{"formula": "Na5NpO6", "sg": "C2/m", "xc": "DD-RSH-CAM", "calculated largest gap near EF [eV]": 5.619, "calculated E_LUMO − E_HOMO [eV]": 5.619}
{"formula": "Cd7Se3Te4", "sg": "R3m", "case": "point defect Sb_Se (site 1 of 3), 1 in 9", "xc": "AK13", "remark": "doubtful", "total spin magnetic moment of the cell [μB]": 1}
{"formula": "MgCuAs", "case": "(11-20) film, about 8 Å thick (on the ordered crystal's own axes), with Cd for the outermost Mg", "xc": "HSE06", "IP [eV]": 4.89}
{"formula": "In3AlAs3Sb", "sg": "Pmm2", "case": "neutral Sb vacancy, 32-atom cell, from the pure elements", "xc": "optB86b-vdW", "remark": "doubtful: it includes the strain energy of another functional's geometry", "formation enthalpy [eV]": 2.55}
{"formula": "BaPdSb2", "sg": "Cmcm", "xc": "r²SCAN+D3(BJ)+SOC", "remark": "doubtful", "electronic DOS in a window of about ±0.2 eV centered on the Fermi energy [states/eV per atom]": 0.306}
{"formula": "Sc4Au3Ge", "sg": "R-3m", "case": "neutral Sc vacancy (14-fold site), 32-atom cell", "xc": "r²SCAN+SOC", "remark": "doubtful: the average over energy may be far from the value at the Fermi level itself, and can even change the other way", "electronic DOS in a window of about ±0.4 eV centered on the Fermi energy [states/eV per atom]": 0.600}
{"formula": "Mo2SSeTe2", "case": "sheet", "xc": "N12-SX", "remark": "doubtful", "IP [eV]": 5.36}
{"formula": "Ag2GeTe3", "sg": "Cc", "experimental value": "Ag2GeTe3 (phase not stated): band gap 0.25 eV (existence of the compound disputed)", "xc": "r²SCAN+rVV10", "remark": "doubtful: the gap is so narrow that the bands may be crossed or inverted", "calculated band-gap energy [eV]": 0.12}
{"formula": "cubic scandium(III) fluoride", "experimental value": "bulk modulus 61 GPa (290 K, neutron powder diffraction)", "xc": "r²SCAN", "K0 [GPa]": 98}
{"formula": "NaTl2CrCl6(10-10) slab", "sg": "P-3m1", "case": "11.9 Å film", "xc": "PBEsol", "IP [eV]": 5.74}
{"formula": "Pd5AuCu2", "sg": "I4/mmm", "case": "point defect N_i^×, 32-atom cell", "xc": "vdW-DF2", "electronic DOS in a window of about ±0.4 eV centered on the Fermi energy [states/eV per atom]": 0.803}
{"formula": "AsSb4P", "sg": "Cm", "xc": "r²SCAN+D4", "remark": "doubtful: it includes the strain energy of another functional's geometry", "enthalpy of formation [eV/atom]": 0.07}
{"formula": "indium(II) sulfide", "sg": "C2/m", "experimental value": "InS (Pnnm): volume 23.29 Å³/atom (diffraction)", "xc": "MACE-MPA-0+D3(BJ) (machine-learned potential)", "average volume per atom [A^3/atom]": 27.1}
{"formula": "Hf2B3(100) slab", "sg": "Cmcm", "case": "6.9 Å film", "xc": "HSE06", "work function Φ [eV]": 4.60}
{"formula": "La2Cu2Ga", "sg": "Immm", "case": "(100) surface, 6.4 Å film", "xc": "HSE06", "calculated band-gap energy [eV]": 0.00}
{"formula": "ZrNi2Si2(100) slab", "sg": "I4/mmm", "case": "5.6 Å film", "xc": "vdW-DF-cx", "work function Φ [eV]": 4.37}
{"formula": "MgHg2S3", "sg": "Cmc2_1", "xc": "PBEsol", "CBM effective mass [m_0]": 0.11}
{"formula": "Pt2Al", "case": "(100) film, about 11 Å thick", "xc": "HSE06", "work function Φ [eV]": 4.61}
{"formula": "Rb2NbO3F", "sg": "I4mm", "xc": "GAM", "hole effective mass mh* harmonically averaged over directions [m_0]": 1.766}
{"formula": "Y2SiSe", "sg": "P4/mmm", "case": "point defect V_Si^×, 32-atom cell, from the pure elements", "xc": "r²SCAN", "remark": "doubtful: it includes the strain energy of another functional's geometry", "formation enthalpy [eV]": 1.76}
{"formula": "CoPtNi3Al3", "sg": "P4mm", "xc": "PBEsol", "frequency of the lowest Γ-point optical mode (negative values denote imaginary frequencies) [cm^-1]": 94.77}
{"formula": "InAu2Sb(11-20) slab", "sg": "P-6m2", "case": "4.3 Å film", "xc": "sX-LDA", "remark": "doubtful", "electronic DOS in a window of about ±0.2 eV centered on the Fermi energy [states/eV per atom]": 0.543}
{"formula": "W4MoGe5Si5", "sg": "P1", "case": "Bi substituting for Ge (next to 2 Ge, 3 Si and 5 W), 1 in 10", "xc": "r²SCAN", "substitutional energy [eV]": 3.24}
{"formula": "TiNi2Al5", "sg": "P2/m", "case": "point defect Ga_Al (site 3 of 4), 1 in 20", "xc": "BEEF-vdW", "remark": "doubtful: it includes the strain energy of another functional's geometry", "substitutional energy [eV]": 0.21}